First-principles data

compound; symmetry; case; theory; remark; result; measured
gallium aluminum antimonide GaAlSb2; R3m; 0.5 GPa; DFT (PBE); -; calculated minimum direct band gap 0.206 eV; -
η-Sn4Au; Ccce; +0.5% biaxial strain parallel to (001); revTPSS; -; "DOS near EF (about ±0.2 eV) 0.449 states/eV per atom; energy relative to the unstrained structure 0.406 meV/atom; direction-averaged in-plane stress σip (positive for tension) 0.529 GPa"; -
indium copper oxide In3Cu5O4; C2; +2.25% biaxial strain parallel to (100); PBE+U; doubtful: the gap is so narrow that the bands may be crossed or inverted; calculated electronic band gap 0.13 eV; -
intermetallic NiAuCu2In2; P-6m2; -; PET-OMat-S (machine-learned potential); -; mean atomic volume 16.5 Å3/atom; -
wurtzite magnesium telluride; P63mc; -; r2SCAN meta-GGA; -; mean atomic volume 33.7 Å3/atom; volume = 32.42 Å³/atom (diffraction)
Fe3CoB4; Pm; -0.75% biaxial strain in the (001) plane; DFT (PBE); -; mean atomic volume 7.9 Å3/atom; -
w-boron nitride; -; -; r2SCAN+D4; -; "lowest ω_opt(Γ) (< 0 if imaginary) 487.9 cm-1; ⟨ε∞⟩ 4.456"; BN (cubic): electronic permittivity = 4.5 (polycrystal, 298 K, hot-pressed compact of crystallites, infrared reflectivity oscillator analysis)
scandium iron nitride Sc5FeN6; P-3m1; -; AM05; doubtful: it includes the strain energy of another functional's geometry; ΔEf -1.85 eV atom⁻¹; -